## Sc2MoO6 (scandium molybdenum oxide) in No. 150
BSE on r2SCAN results
O K-edge XLD: 0.38 Mb
energy of the first O K-edge peak below the conduction band minimum (BSE): 1.6 eV

## CuZn2AlTe4 in I-42m
strained cells' levels (r2SCAN, without spin-orbit coupling) results
valence-band deformation potential: 1.7 eV

## RuZnLaSrO6 in No. 7
Boltzmann equation in r2SCAN results
fraction of the phonon thermal conductivity carried by interband tunneling at room temperature (r2SCAN BTE): 15.74 %
average phonon linewidth-to-frequency ratio at room temperature from the Boltzmann transport equation with r2SCAN: 3.24 %

## Ca4Ta2O9 (calcium tantalum oxide) in No. 165
hybrid DFT (HSE06) results
theoretical E_g (direct): 6.30 eV
D_calc: 5.47 g/cm^3
decomposition energy ΔE_d (compound minus competing phases): -33 meV per atom

## ZnTiN2 in Pna21
DFT (r2SCAN) results
D_calc: 4.90 g/cm^3
decomposition energy ΔE_d (compound minus competing phases): -57 meV per atom
cohesive energy: 5.00 eV/atom

## AgSbTe2 (silver antimony ditelluride) in No. 166, (01-15)-oriented surface
r2SCAN+rVV10 results
remark: perhaps lowered by a distortion
γ_surf: 0.41 J/m²

## Tm4ZrN5 (thulium zirconium nitride) in No. 87
DFT (r2SCAN) results
modulus of elasticity in shear: 157 GPa
Young's modulus (Y): 375 GPa

## PbSe in Cmcm
rev-vdW-DF2 results
cell volume per atom: 28.8 A^3/atom
expt.: PbSe (Fm-3m): volume = 28.45 Å³/atom (120 K, diffraction)